First-principles data

CdNa2S2 (P3m1) / r2SCAN+rVV10 / formation energy per atom: -1.1 eV/atom
AuGaSTe (Cc) / r2SCAN+rVV10 / formation energy per atom: -0.4 eV/atom
O4PdTb2 (P21/c) / r2SCAN / formation energy per atom: -2.9 eV/atom
BaBiSb (P21/m) / r2SCAN / formation energy per atom: -0.9 eV/atom
Pt2TlSb3 (Pm) / r2SCAN / formation energy per atom: -0.4 eV/atom
distorted antiperovskite AsCa3N / r2SCAN+rVV10 / formation energy per atom: -1.3 eV/atom
CuGaO3 (C2/m) / r2SCAN+U / formation energy per atom: -1.2 eV/atom
ilmenite-type LiNbO3 (R-3) / rev-vdW-DF2 / formation energy per atom: -2.7 eV/atom [experiment: LiNbO3 (rhombohedral, R3c): formation enthalpy = -1342 kJ/mol (powder, 298 K, oxide melt solution calorimetry with thermochemical cycle)]